DFT results

Task: estimate the SCAN+rVV10 result for RbAgS [P-6m2].
Answer: me* 0.13 m0

Q: What does HSE06 give for LaInF6 [Fm-3m, No. 225] ((001)-plane biaxial strain: +2%, cell clamped out of plane) (remark: without LO-TO splitting)?
A: The highest Γ-point phonon frequency is 554 cm-1.

Task: estimate the GGA-PBEsol result for HfIrAl [F-43m, No. 216].
Answer: volume 19.1 Å3/atom

Task: estimate the PBEsol+D3 result for LiCa2PO [P4/mmm, No. 123].
Answer: shear modulus (VRH average) 60.88 GPa, modulus of elasticity (Hill average) 143.9 GPa, C11 181.7 GPa, C12 35.19 GPa and C13 28.46 GPa

Q: What does PET-MAD-S 1.6 (machine-learned potential) give for CsAgSnCl6 [P312]?
A: The C44 is 7.37 GPa, the polycrystalline Poisson's ratio ν (Hill average) is 0.368, the isotropic aggregate VP is 2.646 km/s, the transverse sound velocity vt of the polycrystalline aggregate is 1.207 km/s and the Debye temperature derived from elastic moduli is 124.4 K.

Task: estimate the BEEF-vdW result for Ti3Sn [Pm-3m, No. 221] ((001) plane strained biaxially by -0.8%).
Answer: lowest optical-branch frequency at the BZ center (negative for an imaginary mode) 150.5 cm-1

Task: estimate the GGA-PBEsol result for K2Pb2Se3 [C2/m, No. 12].
Answer: lowest optical-branch frequency at the BZ center (negative for an imaginary mode) 44.79 cm-1, mean clamped-ion dielectric constant 7.001 and long-wavelength refractive index n∞ averaged over polarisation directions 2.646

Q: What does r²SCAN give for LaWN3 [Pmc2_1, No. 26] (in the YWN3 lattice)?
A: The mean distance to the closest neighbouring atom is 1.961 Å and the mean La-site bond distance (CN = 8) is 2.591 Å.

Task: estimate the PBEsol+D3(BJ)-ATM result for MgHfIrAl [F-43m, No. 216].
Answer: C44 124.0 GPa, polycrystalline Poisson's ratio ν (Hill average) 0.304, isotropic aggregate VP 4.880 km/s, transverse sound velocity vt of the polycrystalline aggregate 2.589 km/s and Debye temperature derived from elastic moduli 343.9 K

Task: estimate the HSE12 result for ZrW2S5Se [Cm, No. 8] (external pressure of 3 GPa).
Answer: calculated electronic band gap 0.00 eV

Task: estimate the GGA-PBEsol result for ordered Hf0.5Ti1.5Zn [P4mm, No. 99].
Answer: calculated electronic band gap 0.00 eV

Task: estimate the EV93 result for Na3TeF [Pm-3m, No. 221] (under uniaxial strain of +3.6% in the [111] direction, other dimensions fixed).
Answer: mean clamped-ion dielectric constant 3.858, long-wavelength refractive index n∞ averaged over polarisation directions 1.964 and linear birefringence (e-ray index minus o-ray index) 0.024

Q: What does r²SCAN give for Fr2K2OBrCl [I4mm, No. 107]?
A: The volume is 35.7 Å3/atom.

Task: estimate the LDA result for KClF2 [P6_3/mmc, No. 194].
Answer: hole effective mass mh* harmonically averaged over directions 2.571 m0

Q: What does optB86b-vdW give for hcp Cd (external pressure of 1.5 GPa)?
A: The basal-plane ρλ is 12.73 10⁻¹⁶ Ω m² and the out-of-plane (c-axis) ρλ product is 11.04 10⁻¹⁶ Ω m².

Task: estimate the MS-B86bl result for Ba2CaTa2O8 [R-3m, No. 166].
Answer: volume 17.3 Å3/atom

Task: estimate the GGA-PBEsol result for In5GaSb5As [P3m1, No. 156] (remark: without LO-TO splitting).
Answer: highest Γ-point phonon frequency 205 cm-1

Task: estimate the HSE06 result for Zn2SnS4 [I-42m, No. 121].
Answer: E_f -0.71 eV/atom

Q: What does GGA-PBEsol give for AuGaTe2 [I-42d, No. 122]?
A: The volume is 29.5 Å3/atom.

Task: estimate the GGA-PBEsol result for Ag2ZnSiO4 [Pc, No. 7] (uniaxial strain ∥ [001]: -0.5%) (remark: without LO-TO splitting).
Answer: highest Γ-point phonon frequency 900 cm-1

Q: What does LDA give for Sn2ZrSe6 [R-3, No. 148] (remark: doubtful: it includes the strain energy of another functional's geometry)?
A: The E_f is -0.58 eV/atom.

Q: What does r²SCAN give for TiAl3-type VPt3 ((100) plane strained biaxially by +1%)?
A: The volume is 14.9 Å3/atom.
In the lab, unstrained VPt3 (I4/mmm) shows a volume of 14.58 Å³/atom (diffraction).

Task: estimate the rev-vdW-DF2 result for LaCu2AsP [I4mm, No. 107].
Answer: volume 18.1 Å3/atom

Q: What does DD-r2SCANH+SOC give for ordered Mg0.25Cd0.25Hg0.5Se [Pm, No. 6]?
A: The calculated electronic band gap is 1.24 eV.

Q: What does PET-OMat-S (machine-learned potential) give for Sc6CuP2 [P-62m]?
A: The volume is 19.2 Å3/atom.

Task: estimate the HISS+SOC result for Hf2GaN [R3m, No. 160] (external pressure of 10 GPa).
Answer: volume 14.6 Å3/atom

Task: estimate the LDA result for RhIrAl2 [Fm-3m, No. 225].
Answer: E_f -1.05 eV/atom

Q: What does AM05 give for ordered Nb0.5Ta0.5Mo2 [Cmmm, No. 65]?
A: The D(E) averaged from about 0.2 eV below to about 0.2 eV above EF is 0.435 states/eV per atom.

Q: What does HSE06 give for In2CdF4 [I4/mmm, No. 139] ((001) plane strained biaxially by +1.2%)?
A: The calculated electronic band gap is 1.23 eV.

Q: What does HSE06 give for Sc3Ir2Ag [Cmmm, No. 65]?
A: The D(E) averaged from about 0.2 eV below to about 0.2 eV above EF is 0.403 states/eV per atom.

Task: estimate the PET-OMAD-S (machine-learned potential) result for CuPt-ordered GaP0.5As0.5 [R3m, No. 160].
Answer: bulk modulus B 71 GPa

Q: What does HSE06 give for Ta2WCN2 [Amm2, No. 38]?
A: The D(E) averaged from about 0.2 eV below to about 0.2 eV above EF is 0.042 states/eV per atom.